Simulation summary

compound  symmetry  case  theory  remark  result  experimental value
ordered Ir$_{2}$Ge$_{0.5}$Si$_{0.5}$  P$\bar{6}$m2  -  AM05  doubtful: it includes the strain energy of another functional's geometry  E$_{f}$ -0.18 eV atom⁻¹  -
Ba$_{2}$PCl  R$\bar{3}$m  +1.5% equibiaxial strain in (10$\bar{1}$0)  SevenNet-l3i5 (machine-learned potential)  -  atomic volume 36.4 Å3/atom  unstrained Ba2PCl (R-3m): volume = 35.15 Å³/atom (diffraction)
Pb$_{3}$Ge$_{8}$C  Pm  -  PET-OMat-S (machine-learned potential)  -  atomic volume 25.8 Å3/atom  -
La2ZnVO6  P4/mmm  -  rSCAN  -  magnetization M 0.11 μ_B/atom  -
MoSeS  P$\bar{3}$m1  -1% [11$\bar{2}$0] uniaxial strain  rev-vdW-DF2  -  calculated smallest valence-to-conduction band gap at the same k-point 0.840 eV  -
ordered Cd$_{0.5}$Hg$_{0.5}$Se  R3m  -  r²SCAN  doubtful: the gap is so narrow that the bands may be crossed or inverted  calculated E$_{g}$ 0.04 eV  -
In$_{2}$PN  P3m1  pressure: 3 GPa  AM05  -  atomic volume 19.9 Å3/atom  -
ordered In$_{0.5}$Ga$_{0.5}$S  P$\bar{6}$m2  -  DFT-LDA  -  electron effective mass m* 0.14 mₑ  -
trigonal Hg3SSeTe  P3m1, #156  -0.8% biaxial strain in the (0001) plane  PBE0  doubtful: the k-mesh, or the interpolation on it, may be too coarse  calculated E$_{g}$ 0.68 eV  -
ordered Ba$_{0.5}$Sr$_{0.5}$TiO$_{3}$  P4/mmm  -  GGA-PBEsol  -  atomic volume 12.2 Å3/atom  -
BaAg$_{2}$Al  R$\bar{3}$m  -  GGA-PBE  -  density of states within about 0.2 eV of the Fermi energy 0.552 states/eV per atom; avg. Fermi velocity v$_{F}$ 5.707 10⁵ m/s  -
ordered Zr$_{0.5}$Ti$_{0.5}$SeS  P3m1  +1% equibiaxial strain in (0001)  DFT-LDA  -  density of states within about 0.4 eV of the Fermi energy 0.247 states/eV per atom  -
ordered Ta$_{0.5}$Nb$_{0.5}$C  P4/mmm  -  GGA-PBE  -  density 11.00 g/cm^3; mean NN distance 2.240 angstrom; length of lattice vector a 3.168 angstrom; lattice parameter c 4.481 angstrom; mean Nb-site bond distance (CN = 6) 2.240 angstrom  -
AgO$_{4}$I  I$\bar{4}$2m  +2% equibiaxial strain in (001), other strain components zero  PBE+D3(BJ)  -  E(ε) − E(0) 2.865 meV per atom; ⟨σ$_{∥}$⟩ (tension positive) 1.721 GPa  -
hcp Ru  P6$_{3}$/mmc  -  GGA-PBE  -  lowest optical phonon frequency at Γ (imaginary shown as negative) 193.2 cm^-1  -
Li6PBi  P-6m2  +1.5% biaxial strain in the (0001) plane, other dimensions held  GGA-PBEsol  -  lowest optical phonon frequency at Γ (imaginary shown as negative) 77.26 cm^-1  -
BaAgAs  P6$_{3}$/mmc  +1.5% [0001] uniaxial strain  PBE+D4  -  atomic volume 28.1 Å3/atom  unstrained BaAgAs (P63/mmc): volume = 27.32 Å³/atom (diffraction)
ordered Sb$_{2}$S$_{1.5}$Te$_{1.5}$  C2/m  -  PET-OMAD-S (machine-learned potential)  -  atomic volume 27.9 Å3/atom  -
WVS3Te  P3m1  -  HSEsol  -  largest atomic spin magnetic moment 1.119 μB  -
ordered Mg$_{0.25}$Cd$_{0.25}$Zn$_{0.5}$O  Amm2  -  vdW-DF-cx  without LO-TO splitting  top zone-centre optical mode 580 cm^-1  -
CoAl  P2$_{1}$3  -  MACE-MPA-0 (machine-learned potential)  -  E$_{f}$ -0.44 eV atom⁻¹  CoAl (Pm-3m): formation enthalpy = -108 kJ/mol, or -0.561 eV per atom (give or take 0.03, by calorimetry, though another measurement gave -0.694 eV)
ordered W$_{0.5}$Mo$_{0.5}$Te$_{2}$  -  two-dimensional crystal, in-plane strain: +2.4%, biaxial  GGA-PBEsol  -  directionally averaged hole effective mass (harmonic mean) 0.488 mₑ; E(ε) − E(0) 12.87 meV per atom; average in-plane stress σ$_{2D}$ (+ tensile, − compressive) 2.448 N/m  -
ZnSiN2  P3m1  +2% biaxial strain in the (11-20) plane  HSE06@PBE  -  calculated E$_{g}$ 1.80 eV  -
Li$_{2}$NbOsS$_{6}$  R$\bar{3}$  -  GGA-PBEsol  -  E$_{f}$ -0.65 eV atom⁻¹  -
HfV2Si3C6  P31m  -  GGA-PBE  -  E$_{f}$ 0.00 eV atom⁻¹  -
Li2TiWO6  R3  -2.4% uniaxial strain along [0001]  GGA-PBE  -  length of lattice vector a 5.141 angstrom; lattice parameter c 13.38 angstrom; density 5.554 g/cm^3; mean NN distance 1.893 angstrom; shortest O–X distance (X in the first shell) 1.846 angstrom; largest O–ligand distance in the first coordination shell 2.280 angstrom  -
ordered GaTe$_{0.25}$Se$_{0.25}$S$_{0.5}$  P3m1  -  PBE+D3(BJ)  -  E$_{f}$ -0.53 eV atom⁻¹  -
Zn$_{3}$GeO$_{4}$  R3m  +1% equibiaxial strain in (0001)  rev-vdW-DF2  -  E(ε) − E(0) 1.397 meV per atom; ⟨σ$_{∥}$⟩ (tension positive) 1.948 GPa  -
L12 Ni3Fe  Pm-3m  -  MEAM (force field)  -  atomic volume 11.2 Å3/atom  volume = 11.14 Å³/atom (diffraction)
HT-LiCoO2  -  +4.5% uniaxial strain along [0001], other dimensions held  GGA-PBEsol  without LO-TO splitting  top zone-centre optical mode 567 cm^-1  unstrained LiCoO2 (rhombohedral layered, R-3m): highest zone-centre phonon = 595 cm⁻¹ (Raman spectroscopy)
Sr$_{3}$Nb$_{2}$S$_{7}$  C2/m  -  optB88-vdW  -  calculated E$_{g}$ 0.00 eV  -
Al3PAs2  P3m1  -  GW (G0W0@LDA)  -  calculated E$_{g}$ 1.83 eV  -